Simulation summary

compound; space group; system; method; remark; energy of formation [eV per atom]; observed
Ga2AlSb3; Cm; -; AM05; -; -0.12; -
TiSb; P6_3/mmc, no. 194; input structure: wurtzite (B4); PBE; -; -0.11; formation enthalpy = -126.6 kJ/mol (powder, 298 K, high-temperature direct synthesis calorimetry)
ScBiO2Se; I4mm, no. 107; -; PBE; -; -1.89; -
Tl2SnPbI6; P4/m, no. 83; -; PBE; -; -0.69; -
Sn5S4Se; Immm, no. 71; -; PBEsol; doubtful: it includes the strain energy of another functional's geometry; -0.44; -
YTiO3; Pm-3m, no. 221; -; SevenNet-l3i5 (machine-learned potential); -; -2.96; -
Cs2CdPbCl6; Fm-3m, no. 225; -; PET-MAD-S 1.6 (machine-learned potential); -; -1.80; -
Mg2YNi9; R-3m, no. 166; -; PBE; -; -0.28; -
cubic GeSe; -; -; rev-vdW-DF2; -; -0.25; GeSe (Pnma): formation enthalpy = -50.3 kJ/mol (298.15 K)
Cd2AsBr; P-6m2; -; revTPSS; doubtful: it includes the strain energy of another functional's geometry; -0.21; -
BaSrH4; P4/mmm, no. 123; -; PBEsol; -; -0.50; -
BaSnF6; R-3, no. 148; -; PBEsol; doubtful: it includes the strain energy of another functional's geometry; -3.10; -